Calculations on Cd4ZnS4Te (space group I-4m2) with PBEsol yield a computed bandgap energy of 0.37 eV.
When bulk ZnTe (cubic, F-43m) is measured, the band gap is 2.26 eV (300 K). Calculations on the (110) surface of ZnTe (space group F-43m) (19.7 Å film) with HSE06@PBE yield a computed bandgap energy of 2.19 eV.
With PBEsol, we obtain for PdTh(001) (space group Pnma) (14.5 Å thick film) a computed bandgap energy of 0.00 eV.
Measurements on GeO2 (rutile, P42/mnm) find a band gap of 4.68 eV. With PBE, we obtain for GeO2 (space group P63/mmc) a computed bandgap energy of 2.56 eV.
In the lab, InAs0.50Sb0.50 (alloy, zinc blende, F-43m) shows a band gap of 0.11 eV (film, 5 K, magneto-infrared transmission). Calculations on In2AsSb (space group Pmn21) with PBEsol yield a computed bandgap energy of 0.00 eV.
With HSE06@PBE, we obtain for ZnSiS3(010) (space group Cc) (11.1 Å thick film) a computed bandgap energy of 2.79 eV.
Calculations on Cd3Hg3SeS2Te3 (space group Cm) with PBE yield a computed bandgap energy of 0.00 eV.
Calculations on GeSi5(010) (space group Imm2) (H-terminated 11.6 Å slab) with PBE0@PBE yield a computed bandgap energy of 2.19 eV.
With r2SCAN, we obtain for Al3Ni2Ru(100) (space group Cmmm) (6.1 Å thick film) a computed bandgap energy of 0.00 eV.
With PBEsol, we obtain for Ga2In5Al3As4Sb6 (space group Pm) a computed bandgap energy of 0.00 eV.
With PBEsol, we obtain for NbZrC2(10-10) (space group R-3m) (3.7 Å thick film) a computed bandgap energy of 0.00 eV.
Experiment gives ZnO (P63mc) a band gap of 3.37 eV (300 K). With HSE06@PBE, we obtain for wurtzite ZnO (space group P63mc) a computed bandgap energy of 2.58 eV.
Calculations on TiZrHfS6 (space group R3) with GLLB-SC yield a computed bandgap energy of 1.34 eV.
In the lab, bulk GaP (F-43m) shows a band gap of 2.26 eV (approximate). With PBE0@PBE, we obtain for cubic GaP(110) (7.8 Å thick film) a computed bandgap energy of 2.62 eV.
When bulk ZrSi2 (Cmcm) is measured, the band gap is 0 eV (metallic, no gap). Calculations on C49 ZrSi2(110) (10.7 Å thick film) with LDA yield a computed bandgap energy of 0.00 eV.
When bulk ZnGeN2 (Pna21) is measured, the band gap is 3.4 eV (direct). Calculations on β-NaFeO2-type ZnGeN2(100) (11.0 Å thick film) with PBE yield a computed bandgap energy of 1.02 eV.